Simulation summary

WMoS3Se [P3m1], +2.25% shear strain between [1-100] and [11-20] by PET-OMAD-S+D3(BJ) (machine-learned potential) => energy relative to the unstrained structure 2.288 meV atom⁻¹, shear stress σ_s 1.951 GPa
InBSb2 [P-4m2] by r2SCAN => calculated band gap E_g 0.0 eV
Ge2TeSe, ultrathin sheet, uniaxially strained by -1% along a shortest lattice vector by PBE => electron affinity (EA) 3.5 eV
NaKH2S2 [Pccm] by PBE (remark: doubtful) => hole eff. mass (directional harmonic avg.) 1.625 m0
YLu2F9 [P-3m1], uniaxial [11-20] strain of +3% by WC => calculated band gap E_g 7.5 eV
Zn7S6Se [Imm2], -1.5% biaxial strain in the (001) plane, other dimensions held by Stillinger-Weber (force field) => energy relative to the unstrained structure 5.775 meV atom⁻¹, half-trace of the in-plane stress tensor (compression negative) -3.236 GPa
SnGe2SiO8 [C2] by PBE => unit-cell parameter a 7.253 Å, lattice parameter b 7.218 Å, c-axis lattice parameter 7.517 Å, ρ_calc 3.545 g/cm³, nearest-neighbor distance averaged over all atoms 1.728 Å, β (conventional cell) 90.06 deg
MoZrCN [P4/mmm] by r2SCAN => c13 108.9 GPa, c33 520.0 GPa, c44 119.9 GPa, ν_VRH 0.253, longitudinal acoustic velocity (polycrystalline average) 8.120 km/s, aggregate shear-wave velocity V_S 4.669 km/s
CsCl-type MnZn by vdW-DF-cx => V/N 13 Å³ per atom [observed: volume = 14.47 Å³/atom (diffraction)]
Cd3Ti [Fm-3m], at a pressure of 8 GPa by optB88-vdW => Fermi-surface average of v_F 2.858 10⁵ m/s
CuNi2AuSn2 [P-3m1], in the unit cell of CuPd2AuSn2 by r2SCAN => mean density of states in a window of roughly ±0.2 eV centred on E_F 0.381 states/eV per atom
InAl5N6 [P3m1], at a pressure of 10 GPa by PBEsol => lowest zone-centre optic mode frequency (negative when imaginary) 72.72 cm⁻¹, mean high-frequency relative permittivity 4.997, direction-averaged n(0) 2.235
CdCr2O5 [Cmcm] by r2SCAN => maximum site-projected spin moment 2.150 μB
GaAl7N8 [Pmm2], uniaxial [001] strain of +1% by r2SCAN+D4 => V/N 10 Å³ per atom
W2Mo2Se7Te [Cm] by rVV10 => formation energy per atom -0.5 eV per atom
Sn3C3Si2 [P3m1] by r2SCAN+rVV10+SOC => mean density of states in a window of roughly ±0.2 eV centred on E_F 0.253 states/eV per atom
cubic HfO2 [Fm-3m], at a pressure of 6 GPa by GW (G0W0@PBEsol) => calculated smallest valence-to-conduction band gap at the same k-point 5.410 eV [observed: HfO2 (monoclinic, P21/c) at ambient pressure: smallest direct gap = 5.61 eV (powder, 300 K, diffuse reflectance)]
Mo3B [Cmcm] by LDA (VWN) => mean density of states in a window of roughly ±0.2 eV centred on E_F 0.677 states/eV per atom
Na2WSe4 [P-62m] by PBE => ρ_calc 5.412 g/cm³, nearest-neighbor distance averaged over all atoms 2.666 Å, unit-cell parameter a 12.93 Å, c-axis lattice parameter 3.470 Å, average distance from the W site to its 6 nearest neighbors 2.530 Å
Sn3GeSi2N8 [C2], +1.6% [010] uniaxial strain, lateral dimensions fixed by HSE06@PBE => calculated smallest valence-to-conduction band gap at the same k-point 2.128 eV
Mg3ZnTe4 [Cmmm] by r2SCAN => formation energy per atom -0.8 eV per atom
ZrTiGe2 [Pmmn] by PBE => formation energy per atom -0.5 eV per atom
Li2SnN2 [P-3m1], +1.5% [0001] uniaxial strain, lateral dimensions fixed by PBEsol => nearest-neighbor distance averaged over all atoms 2.097 Å, minimum first-shell distance around N 2.058 Å, maximum distance from N to its first-shell neighbors 2.253 Å
TaSeS, ultrathin sheet by r2SCAN+SOC => mean density of states in a window of roughly ±0.2 eV centred on E_F 0.703 states/eV per atom, average in-plane Young's modulus Y_2D 105.2 N/m